Calculations on defect chalcopyrite CdGa2Te4 [I-4, No. 82] (-2% (100) biaxial strain) with PBEsol yield a volume per atom of 30.7 Å³/atom. Experimentally, unstrained CdGa2Te4 (I-4) has a volume of 31.32 Å³/atom (diffraction).

With GFN1-xTB (tight binding), we obtain for Pb4CdSeTe4 [R3m] a volume per atom of 29.1 Å³/atom.

With r2SCAN+D3(BJ), we obtain for rhombohedral Sb2Se3 a volume per atom of 27.0 Å³/atom. Experiment gives Sb2Se3 (Pnma) a volume of 26.92 Å³/atom (diffraction).

With r2SCAN, we obtain for orthorhombic H2Mg [Pnma, No. 62] a volume per atom of 8.2 Å³/atom. Measurements on H2Mg (P42/mnm) find a volume of 10.27 Å³/atom (diffraction).

Calculations on beta-SeSn with rev-vdW-DF2 yield a volume per atom of 26.8 Å³/atom. In experiments on SeSn (Fm-3m), the volume is 27.27 Å³/atom (diffraction).

Calculations on trigonal As3GaIn2 [P3m1, No. 156] with PET-OMat-S (machine-learned potential) yield a volume per atom of 27.7 Å³/atom.

Calculations on orthorhombic Si4Ta2TiW [Pmm2, No. 25] with PET-OMAD-S (machine-learned potential) yield a volume per atom of 15.0 Å³/atom.

Calculations on cubic ordered Hg0.75Zn0.25 [Pm-3m, No. 221] with PET-OMat-S (machine-learned potential) yield a volume per atom of 26.7 Å³/atom.

Calculations on orthorhombic Br3CsCu2 [Cmcm, No. 63] (ε_[010] = -1%, uniaxial) with PBEsol yield a volume per atom of 27.9 Å³/atom. Experiment gives unstrained Br3CsCu2 (Cmcm) a volume of 29.52 Å³/atom (diffraction).

With GFN1-xTB (tight binding), we obtain for NbMo3S8 [Pmm2] (remark: doubtful: it relaxed to a cell whose proportions differ from the given one's by over 8%) a volume per atom of 17.3 Å³/atom.

With GFN1-xTB (tight binding), we obtain for wurtzite InN [P63mc] a volume per atom of 17.4 Å³/atom. In the lab, it shows a volume of 15.39 Å³/atom (diffraction).

Calculations on tetragonal CaO4SrV [I4mm, No. 107] with PBEsol yield a volume per atom of 12.3 Å³/atom.

Calculations on tetragonal O3PbTi (+1% (110) biaxial strain) with PET-OMat-S (machine-learned potential) (remark: doubtful: it relaxed to a cell whose proportions differ from the given one's by over 8%) yield a volume per atom of 14.3 Å³/atom. In experiments on unstrained O3PbTi (P4mm), the volume is 12.62 Å³/atom (298 K, diffraction).

With GFN1-xTB (tight binding), we obtain for trigonal C6Si5Sn [P31m, No. 157] a volume per atom of 11.6 Å³/atom.

With r2SCAN+rVV10, we obtain for Pt [Fm-3m] a volume per atom of 15.2 Å³/atom. In experiments on it, the volume is 15.09 Å³/atom (diffraction).

Calculations on rhodochrosite (CMnO3) [R-3c, No. 167] with PBEsol yield a volume per atom of 10.0 Å³/atom. In the lab, it shows a volume of 10.28 Å³/atom (diffraction).